Experiment gives unstrained Cu2O (Pn-3m) a highest zone-centre phonon of 79 meV (Γ4- (Γ15-) mode). When cuprite Cu2O (+3% [111] uniaxial strain, lateral dimensions fixed) is calculated with rigid-ion Morse (force field) (remark: without LO-TO splitting), the highest Γ-point phonon frequency is 645 cm⁻¹. In the lab, MnPt3 (Pm-3m) shows a saturation moment per atom of 1.01 μB. We ran LDA on L12 MnPt3 in Pm-3m and found that its net magnetization is 1.02 μ_B/atom. When MnSbS3 in R-3 ((0001) plane strained biaxially by -0.8%) is calculated with HSE06, the calculated Eg is 0.43 eV. We ran LAK on GaInAs2 in P1 (remark: doubtful: it includes the strain energy of another functional's geometry) and found that its energy relative to the C2 ordering is 0.241 meV atom⁻¹. When LiCu4PBi2 in P4/mmm is calculated with PBEsol, the crystallographic density Dx is 7.214 g/cm3, the mean nearest-neighbour distance is 2.465 angstrom, the cell parameter a is 3.610 angstrom, the c-axis lattice parameter is 12.54 angstrom and the ⟨dNN⟩ (Bi site, 5-fold coordination) is 2.764 angstrom. When GeSn2N4 in P2_1/m is calculated with HSE06@PBE, the calculated smallest direct gap is 2.061 eV. In the lab, YP (Fm-3m) shows a volume of 22.57 Å³/atom (diffraction). We ran PBE on B1 YP and found that its volume is 22.7 Å³/atom. We ran LDA on Al2PAs in R3m (+3% biaxial strain in the (0001) plane) and found that its volume is 22.1 Å³/atom. When Bi3Te2Se in P3m1 (-3% uniaxial strain along [1-100]) is calculated with PBE+D3(BJ), the ⟨ε⊥⟩ is 1.051 %. We ran HSE06@PBE on AlGaInAs3 in Cm and found that its calculated smallest direct gap is 1.280 eV. We ran PBE on TiSnSr2O6 in I4/m and found that its volume is 13.0 Å³/atom. In experiments on unstrained FeSi (B20, P213), the band gap is 0.05 eV (at low temperature, approximate). When epsilon-FeSi in P2_13 (uniaxial [111] strain of +0.8%) is calculated with PBEsol (remark: doubtful: the gap is so narrow that the bands may be crossed or inverted), the calculated Eg is 0.12 eV. As measured, Ga2O3 (C2/m) has a volume of 10.44 Å³/atom (273 K, diffraction). We ran GFN1-xTB (tight binding) on alpha-Ga2O3 in R-3c and found that its volume is 10.4 Å³/atom. Experiment gives SnS2 (berndtite, P-3m1) a formation enthalpy of -40 kcal/mol. When SnS2 in P4_2/mnm is calculated with PBE (remark: doubtful: it includes the strain energy of another functional's geometry), the ΔEf is -0.21 eV/atom. When AlGa3N2P2 in Cm (uniaxial [010] strain of -0.8%) is calculated with LDA, the volume is 14.9 Å³/atom. We ran PET-OMat-S (machine-learned potential) on NiSi in P6_3/mmc and found that its E − E(Pmmn) is 78.86 meV atom⁻¹. We ran r2SCAN on Mg4IBr7 in Cm and found that its electron band mass is 0.31 m0. When AlInCu2O4 in C2/m ((001) plane strained biaxially by -1%) is calculated with RPBE, the elastic strain energy is 1.997 meV atom⁻¹ and the mean in-plane stress σ∥ (positive = tensile) is -2.544 GPa. We ran RPBE on Zr2HfGeSe8 in Pmm2 and found that its electronic density of states near the Fermi level (within about 0.4 eV) is 0.196 states/eV per atom. Measurements on Fe (Im-3m) find a = 2.87 Å (approximate) and a density of 7.9 g/cm³ (99.95% pure). We ran PBE on alpha-Fe and found that its cell parameter a is 2.829 angstrom, its crystallographic density Dx is 8.187 g/cm3 and its mean nearest-neighbour distance is 2.450 angstrom. When NbTaAl2Sr4O12 in I4/mmm is calculated with PBE (remark: doubtful), the harmonic mean of the directional hole effective masses is 1.381 m0. When FeMnLaGe2 in I-4m2 (uniaxial [110] strain of +3%) is calculated with MACE-MPA-0 (machine-learned potential), the elastic strain energy is 4.628 meV atom⁻¹ and the applied uniaxial stress (σ > 0 for tension) is 2.557 GPa. When Ti2SrBaO6 in Cm ((001) plane strained biaxially by +2%) is calculated with PBEsol, the cell parameter a is 5.690 angstrom, the b-axis lattice constant is 5.681 angstrom, the c-axis lattice parameter is 7.748 angstrom, the crystallographic density Dx is 5.525 g/cm3, the mean nearest-neighbour distance is 2.041 angstrom and the minimum first-shell coordination distance d_min of Sr is 2.621 angstrom. When NaCl-type BaS (uniaxial [110] strain of -1%) is calculated with PET-OMAD-S (machine-learned potential), the lowest ω_opt(Γ) (< 0 if imaginary) is 141.7 cm⁻¹. When KNbO3 in Pm-3m (+1.5% biaxial strain in the (001) plane) is calculated with PBE, the elastic strain energy is 7.519 meV atom⁻¹ and the mean in-plane stress σ∥ (positive = tensile) is 5.909 GPa. When a sheet of Cd2ZnCl6 (+3.6% biaxial strain in its plane) is calculated with LDA, the mean nearest-neighbour distance is 2.490 angstrom, the vertical height h between the lowest and highest atoms is 2.667 angstrom, the minimum first-shell coordination distance d_min of Cl is 2.454 angstrom and the longest Cl bond length in the first coordination shell is 2.614 angstrom. When AlGaSb2 in R3m is calculated with PBEsol (remark: doubtful: the gap is so narrow that the bands may be inverted), the electron band mass is 0.03 m0. We ran AM05 on InBe3 in P-6m2 and found that its electronic density of states near the Fermi level (within about 0.2 eV) is 0.314 states/eV per atom. When NiPd in P-6m2 ((10-10) plane strained biaxially by +1.5%) is calculated with PBE, the electronic density of states near the Fermi level (within about 0.2 eV) is 2.057 states/eV per atom, the Fermi velocity averaged over the Fermi surface is 1.960 10⁵ m/s, the spin polarization P close to the Fermi level is -82.78 %, the maximum local spin moment is 0.892 Bohr magnetons, the elastic strain energy is 4.481 meV atom⁻¹ and the mean in-plane stress σ∥ (positive = tensile) is 3.504 GPa. When BiSbSe3 in Cm is calculated with PBE+D3(BJ), the ΔEf is -0.29 eV/atom. When a freestanding sheet of GeSb2Te4 is calculated with PET-OMat-S (machine-learned potential), the mean in-plane stiffness (2D Young's modulus) is 53.99 N/m. When AlCuIr in F-43m is calculated with RPBE, the volume is 15.8 Å³/atom.